B2 CoFe (space group Pm-3m) by EAM (force field) (remark: without LO-TO splitting) -> maximum zone-center phonon frequency (no LO-TO splitting) 289 cm-1
tetragonal MgScS2I (space group I-4m2) by DFT-PBEsol (remark: without LO-TO splitting) -> maximum zone-center phonon frequency (no LO-TO splitting) 377 cm-1
orthorhombic Hf2GeSiO8 (space group Imm2) by SevenNet-l3i5 (machine-learned potential) (remark: without LO-TO splitting) -> maximum zone-center phonon frequency (no LO-TO splitting) 834 cm-1
trigonal Mg6S3SeTe2 (space group P3m1) by PET-OMAD-S (machine-learned potential) (remark: without LO-TO splitting) -> maximum zone-center phonon frequency (no LO-TO splitting) 370 cm-1
trigonal In2AlP2As (space group P3m1) by MACE-MPA-0 (machine-learned potential) (remark: without LO-TO splitting) -> maximum zone-center phonon frequency (no LO-TO splitting) 406 cm-1
2H-tantalum(IV) sulfide, at a pressure of 1.5 GPa by optB88-vdW (remark: without LO-TO splitting) -> maximum zone-center phonon frequency (no LO-TO splitting) 406 cm-1; vs experimental value: TaS2 (2H, P63/mmc) at ambient pressure: highest zone-centre phonon = 404 cm⁻¹ (single crystal, 300 K, Raman spectroscopy)
zincblende cadmium(II) sulfide by DFT (r2SCAN) (remark: without LO-TO splitting) -> maximum zone-center phonon frequency (no LO-TO splitting) 230 cm-1; vs experimental value: CdS (F-43m): highest zone-centre phonon = 246 cm⁻¹ (film, 4.1 nm, 100 K, in situ resonant Raman)
monoclinic RuFeS4 (space group P2/m) by SevenNet-l3i5 (machine-learned potential) (remark: without LO-TO splitting) -> maximum zone-center phonon frequency (no LO-TO splitting) 433 cm-1
rutile-type palladium(II) fluoride (space group P42/mnm) by PET-OMat-S (machine-learned potential) (remark: without LO-TO splitting) -> maximum zone-center phonon frequency (no LO-TO splitting) 355 cm-1
double perovskite cesium silver indium bromide (space group Fm-3m), at a pressure of 3 GPa by DFT-PBE (remark: without LO-TO splitting) -> maximum zone-center phonon frequency (no LO-TO splitting) 186 cm-1
cubic Al3Mn (space group Pm-3m) by DFT-PBEsol (remark: without LO-TO splitting) -> maximum zone-center phonon frequency (no LO-TO splitting) 384 cm-1
Ga4TeSe3 (space group P3m1) by rVV10 (remark: without LO-TO splitting) -> maximum zone-center phonon frequency (no LO-TO splitting) 280 cm-1
orthorhombic GeTi2O6 (space group C222) by DFT-PBE (remark: without LO-TO splitting) -> maximum zone-center phonon frequency (no LO-TO splitting) 968 cm-1
orthorhombic Hf3Zr (space group Pmm2), (010) plane strained biaxially by +2.4% by DFT-PBEsol (remark: without LO-TO splitting) -> maximum zone-center phonon frequency (no LO-TO splitting) 157 cm-1
In2SeS (space group R3m), +3.38% shear strain between [1-100] and [0001] by DFT (LDA) (remark: without LO-TO splitting) -> maximum zone-center phonon frequency (no LO-TO splitting) 272 cm-1
zinc-blende SiGe (space group F-43m) by optB88-vdW (remark: without LO-TO splitting) -> maximum zone-center phonon frequency (no LO-TO splitting) 396 cm-1; vs experimental value: Si0.5Ge0.5 (diamond-type random alloy, Fd-3m): highest zone-centre phonon = 490 cm⁻¹ (film, 300 K, Raman scattering)